Task: estimate the LAK result for Bi₂Mg₂Ba [No. 164].
Answer: calculated lowest direct bandgap 0.587 eV

Q: What does MS2 give for NiCoSi₄ [No. 123] (-3.6% isotropic strain within the (001) plane)?
A: The density of electronic states g(E) within roughly 0.2 eV on either side of the Fermi level is 0.164 states/eV per atom.

Task: estimate the r²SCAN result for Ba₂LaCu₃O₇ (La-123) [No. 47] (+1.5% isotropic strain within the (001) plane).
Answer: longest Ba bond length in the first coordination shell 2.946 Å and strain component in the direction normal to (001) -1.172 %

Q: What does GGA-PBEsol give for Mn3CuAs2 [P4mm]?
A: The a-axis lattice constant is 3.659 Å, the unit-cell edge length c is 5.950 Å, the ρ_calc is 7.883 g cm⁻³, the mean nearest-neighbor separation is 2.409 Å, the minimum distance from As to its nearest neighbors is 2.398 Å and the longest As bond length in the first coordination shell is 2.618 Å.

Q: What does PET-MAD-S 1.6 (machine-learned potential) give for YAgS2O8 [Amm2] (at 10 GPa)?
A: The average volume per atom is 11.4 Å3/atom.

Q: What does SevenNet-0 (machine-learned potential) give for LiBiO₃ (lithium bismuthate) [No. 167]?
A: The arithmetic mean of the Voigt and Reuss shear moduli is 51.39 GPa, the Young's modulus E in the Hill approximation is 131.3 GPa, the elastic constant C11 is 178.1 GPa, the elastic constant C12 is 73.42 GPa, the elastic constant C13 is 66.36 GPa and the elastic constant C33 is 129.6 GPa.

Q: What does r2SCAN+rVV10 give for SnGeBi₄Te₈ [No. 12] (-2.25% isotropic strain within the (001) plane)?
A: The density of electronic states g(E) within roughly 0.4 eV on either side of the Fermi level is 0.422 states/eV per atom.

Task: estimate the PET-OMat-S (machine-learned potential) result for Hg₅S₄Se [No. 8].
Answer: average volume per atom 27.7 Å3/atom

Task: estimate the GGA-PBEsol result for InAlN2 [P3m1] (+1.5% uniaxial strain along [0001], other dimensions held).
Answer: softest optical mode frequency at q = 0 (negative if unstable) 143.0 cm-1

Task: estimate the r²SCAN result for Ti₄MgO₈ [No. 166].
Answer: average volume per atom 11.3 Å3/atom

Task: estimate the GGA-PBE result for MgS [P3m1] (-1% biaxial strain in the (0001) plane).
Answer: strain component in the direction normal to (0001) 0.789 %

Q: What does r²SCAN give for HfCrN2 [P-6m2] (remark: doubtful)?
A: The density of electronic states g(E) within roughly 0.2 eV on either side of the Fermi level is 0.369 states/eV per atom.

Task: estimate the r²SCAN result for Mn₂Rb₆O₇ [No. 14].
Answer: maximum site-projected spin moment 2.600 μ_B

Q: What does rSCAN give for Pt₄Ge₃Si₃ [No. 187] (remark: doubtful: it includes the strain energy of another functional's geometry)?
A: The E_form is -0.37 eV atom⁻¹.

Task: estimate the r²SCAN result for AuCu3-type lanthanum tristannide ([001] axis strained uniaxially by +2.25%).
Answer: average volume per atom 27.8 Å3/atom
In experiments on unstrained LaSn3 (Pm-3m), the volume is 27.34 Å³/atom (diffraction).

Q: What does WC give for pyrochlore bismuth stannate [No. 227] (+4.5% isotropic strain within the (001) plane)?
A: The calculated lowest direct bandgap is 2.381 eV.

Task: estimate the PBE+U result for FeMg₆LiO₈ [No. 123].
Answer: total magnetic moment per atom 0.31 Bohr magnetons per atom

Task: estimate the r2SCAN+D3(BJ)-ATM result for AlIn₅Sb₄As₂ [No. 8].
Answer: softest optical mode frequency at q = 0 (negative if unstable) 36.52 cm-1

Task: estimate the GGA-PBE result for Ni₆PtFe [No. 123].
Answer: density of electronic states g(E) within roughly 0.2 eV on either side of the Fermi level 1.208 states/eV per atom, electron spin polarization in an energy window around E_F -62.98 % and maximum site-projected spin moment 2.821 μ_B

Task: estimate the PET-MAD-S 1.6 (machine-learned potential) result for AlGaP₂ [No. 156] (under uniaxial strain of +1.6% in the [0001] direction, other dimensions fixed).
Answer: E_strained − E_unstrained 2.786 meV/atom and uniaxial stress (tension positive) 2.736 GPa

Task: estimate the r²SCAN result for B2 MnPd [Pm-3m] (remark: not the ground state).
Answer: total magnetic moment per atom 2.28 Bohr magnetons per atom

Task: estimate the rSCAN result for ReTaSe₄ [No. 10].
Answer: calculated energy gap 0.00 eV

Q: What does optB88-vdW give for NbV₃C₄ [No. 65] (remark: doubtful: it includes the strain energy of another functional's geometry)?
A: The E_form is -0.53 eV atom⁻¹.

Q: What does GFN1-xTB (tight binding) give for Ge₅SiC₂ [No. 160] (-1% isotropic strain within the (0001) plane)?
A: The density of electronic states g(E) within roughly 0.2 eV on either side of the Fermi level is 0.086 states/eV per atom, the E_strained − E_unstrained is 2.006 meV/atom and the mean in-plane stress σ_∥ (positive = tensile) is -1.736 GPa.

Q: What does GGA-PBE give for a 2D slab of Sb₂S₃ (antimony trisulfide)?
A: The average in-plane Young's modulus Y_2D is 71.58 N/m.

Task: estimate the PET-OMat-S (machine-learned potential) result for VBiCa₂O₆ [No. 87].
Answer: softest optical mode frequency at q = 0 (negative if unstable) -174.0 cm-1

Task: estimate the SevenNet-0 (machine-learned potential) result for PbCa₂H₆ [No. 164].
Answer: softest optical mode frequency at q = 0 (negative if unstable) 56.38 cm-1

Q: What does GLLB-SC give for alpha-sodium disulfide [No. 189] ([112̄0] axis strained uniaxially by +3%)?
A: The calculated lowest direct bandgap is 2.916 eV.

Q: What does GGA-PBE give for NdLaO₃ [No. 156] (-0.5% isotropic strain within the (0001) plane)?
A: The strain component in the direction normal to (0001) is 0.564 %.

Task: estimate the HSE06@PBE result for TaAlCa₂O₆ [No. 87] (at 12 gigapascals).
Answer: calculated energy gap 6.14 eV

Task: estimate the r²SCAN result for Ga₂Y [No. 191] ([0001] axis strained uniaxially by +1.5%) (remark: without LO-TO splitting).
Answer: maximum zone-center phonon frequency (no LO-TO splitting) 279 cm-1

Task: estimate the LDA result for NbTaLi₂O₆ [No. 5] (+2% equibiaxial strain in (100), other strain components zero) (remark: doubtful).
Answer: effective mass of electrons 3.38 mₑ